Computed values

formula	symmetry	case	theory	volume [Å³/atom]	lab value
trigonal ordered W0.5Mo0.5Se2	P3m1	-	r2SCAN+rVV10	20.3	-
monoclinic CuNiTi2	P2_1/m	ε_[001] = +0.75%, uniaxial	EAM (force field)	14.6	-
monoclinic CSi3	Pm	-	SevenNet-l3i5 (machine-learned potential)	15.3	-
orthorhombic AlGa3P2Sb2	Pmm2	-	PET-OMat-S (machine-learned potential)	25.2	-
δ2-MoN	-	ε_[0001] = +2.4%, uniaxial	PET-MAD-S 1.6 (machine-learned potential)	10.1	unstrained MoN (P63mc): volume = 10.01 Å³/atom (diffraction)
monoclinic Sn4SSe2Te	Pm	-	rev-vdW-DF2	28.0	-
B11 AgZr	-	-	r²SCAN	20.0	volume = 19.85 Å³/atom (diffraction)
hexagonal AlTi	P-6m2	-	GGA-PBE	16.7	-
orthorhombic Ti2PbBaO6	Amm2	-	r2SCAN+rVV10	12.6	-
rhombohedral HfLi8O6	R-3	+1% equibiaxial strain in (0001)	PET-OMat-S (machine-learned potential)	9.1	-
trigonal Zn3Pb2MgSe6	P31m	-	DFT-LDA	26.4	-
monoclinic CoMnSb4	P2/m	ε_[100] = +2%, uniaxial	MACE-MPA-0 (machine-learned potential)	21.3	-
trigonal YGaBN3	P3m1	-	GGA-PBEsol	11.4	-
rhombohedral NiCoSi2As2	R3m	-	GGA-PBE	14.9	-
tetragonal TiPbO3	-	-	rVV10	13.5	volume = 12.63 Å³/atom (diffraction)
Li4TaBiNb2O12	R3	-	r2SCAN+D3(BJ)	10.6	-
double perovskite MoCoBa2O6	-	-	GGA-PBEsol	12.8	volume = 13.22 Å³/atom (diffraction)
Au2CuIn3	P-3m1	-	SevenNet-l3i5 (machine-learned potential)	22.0	-
trigonal IrSe2	P-3m1	-1.2% equibiaxial strain in (0001)	rev-vdW-DF2	20.0	unstrained IrSe2 (Pnma): volume = 19.35 Å³/atom (diffraction)
hexagonal Sn3Zr5	P6_3/mcm	-	MACE-MPA-0 (machine-learned potential)	23.1	-
PbSnSSe	Pmm2	-1.5% uniaxial strain along [001]	PET-OMat-S (machine-learned potential)	28.1	-
tetragonal WCdCu2O4	I4mm	-	r²SCAN	15.9	-
rhombohedral ZnMgGe2O6	R3	-	SevenNet-0+D3(BJ) (machine-learned potential)	10.0	-
hexagonal MoHfN2	P-6m2	-	PET-OMat-S (machine-learned potential)	10.9	-
RuCuAl	Fmmm	+1.6% uniaxial strain along [001]	GGA-PBEsol	13.3	-
hexagonal Cd5Pd5Sr2	P-6m2	+2.4% equibiaxial strain in (0001)	GGA-PBEsol	21.4	-
rhombohedral As	-	-	r2SCAN+rVV10	21.9	volume = 21.53 Å³/atom (diffraction)
rhombohedral ordered SnS1.75Se0.25	R3m	ε_[11-20] = +1.2%, uniaxial	PET-OMat-S (machine-learned potential)	24.8	-
HfZr3O8	Pmmm	at 3 GPa	GGA-PBE	10.9	-
hexagonal Ag2Pb2CTe	P-6m2	-	GGA-PBEsol	23.2	-
beta-H2CoO2	-	-1.6% equibiaxial strain in (0001)	optB88-vdW	7.6	-
BiSbO2Te2	Cmmm	-	GGA-PBE	24.6	-